DFT results

formula  space group  system  theory  remark  highest-frequency Γ mode without LO–TO splitting [1/cm]  lab value
Fe4Al3Ge  P4/mmm, no. 123  -  PET-OMat-S (machine-learned potential)  without LO-TO splitting  337  -
15R-ZnS  R3m  +4.5% biaxial strain in the (0001) plane  r2SCAN  without LO-TO splitting  328  unstrained ZnS (F-43m): highest zone-centre phonon 277 cm⁻¹ (Raman scattering at room temperature)
RbAlPH  P6_3mc, no. 186  +1.5% biaxial strain in the (0001) plane  LDA  without LO-TO splitting  1678  -
Sr2BaCd  P4mm, no. 99  -  r2SCAN  without LO-TO splitting  98  -
Al6As5Sb  P3m1, no. 156  +3% biaxial strain in the (0001) plane  r2SCAN  without LO-TO splitting  378  -
SnPt2S2Se4  C2  -  rVV10  without LO-TO splitting  288  -
WPdPt  Cmcm, no. 63  -  HSE06  without LO-TO splitting  237  -
MgCd2ZnS4  Pm  -  SevenNet-0 (machine-learned potential)  without LO-TO splitting  305  -
Al4NP2Sb  P-4m2, no. 115  +1.6% biaxial strain in the (110) plane  MACE-MPA-0 (machine-learned potential)  without LO-TO splitting  489  -
Cu2InScO4  P2/m, no. 10  -  PBEsol  without LO-TO splitting  671  -
SrCuSb  P-6m2, no. 187  -  PBEsol  without LO-TO splitting  200  -
Ba2Mn3As2O2  I-4m2  -  MACE-MPA-0 (machine-learned potential)  without LO-TO splitting  355  -
In2Ga4NP4As  P1  +0.5% biaxial strain in the (100) plane  r2SCAN  without LO-TO splitting  536  -
Li2CdSiSe4  I-4, no. 82  -  rev-vdW-DF2  without LO-TO splitting  396  -
zinc-blende cadmium(II) sulfide  -  +2.4% uniaxial strain along [111], other dimensions held  PBEsol  without LO-TO splitting  223  CdS (F-43m): highest zone-centre phonon 246 cm⁻¹ (film, 4.1 nm, 100 K, in situ resonant Raman)
NbNi2  P6/mmm, no. 191  at 12 GPa  r2SCAN  without LO-TO splitting  297  -